DFT results

According to mBJ, BiO6SrTa [P312] has an electron band mass of 0.77 m_e.
According to MS-B86bl, Pb2S4Si [P2_1/m] has an electron band mass of 0.44 m_e.
At the LDA level, RbPbCl3 [R-3c] shows an electron band mass of 0.47 m_e.
At the PBEsol+U level, NiO [R-3m] (uniaxially strained by +1.5% along [1-100]) (remark: doubtful) shows an electron band mass of 1.12 m_e.
At the r2SCAN level, Li2CdGeS4 [I-42m] shows an electron band mass of 0.27 m_e.
According to PBEsol, CaO2Sr [R-3m] has an electron band mass of 0.52 m_e.
According to r2SCAN, PbTi2SnO6 [Amm2] (remark: doubtful) has an electron band mass of 1.27 m_e.
According to PBEsol, Y2S3 [Fddd] has an electron band mass of 0.43 m_e.
According to mBJ, OZn [P3m1] (uniaxially strained by +2.4% along [11-20]) has an electron band mass of 0.33 m_e. Experimentally, unstrained OZn (P63mc) has an electron mass of 0.3 m_e.
At the LDA level, FeC4N6 [P42/mnm] shows an electron band mass of 1.34 m_e.
According to TASK, Rb2CsRhF6 [Fm-3m] (remark: doubtful) has an electron band mass of 2.12 m_e.
At the r2SCAN level, BeCd4S5 [I-4] shows an electron band mass of 0.19 m_e.
At the LDA level, monoclinic benzene (C6H6) [P21/c] shows an electron band mass of 1.19 m_e.
According to r2SCAN+rVV10, CdClI [C2/m] has an electron band mass of 0.29 m_e.
According to HSE06, VGeO4 [Pmmn] (remark: doubtful) has an electron band mass of 3.07 m_e.
According to r2SCAN, CdPb3Se2Te2 [R-3m] (+1.5% (11-20) biaxial strain, out-of-plane dimension fixed) has an electron band mass of 0.17 m_e.
At the EV93 level, CsSe3 [P-1] shows an electron band mass of 1.19 m_e.
At the PBEsol+D3(BJ) level, AgBC4N4 [P-43m] shows an electron band mass of 2.82 m_e.
According to r2SCAN, B2SnTe4 [I422] has an electron band mass of 0.33 m_e.
According to r2SCAN, CsKSeTe [P3m1] has an electron band mass of 0.37 m_e.
According to rVV10, CH4N2Te [Pnma] has an electron band mass of 1.08 m_e.
According to r2SCAN, BaMg2P2 [I4/mmm] has an electron band mass of 0.31 m_e.
At the HSE06 level, AsRbZn [P6_3/mmc] shows an electron band mass of 0.09 m_e.
According to mBJ, H6PdRb2 [Fm-3m] has an electron band mass of 1.11 m_e.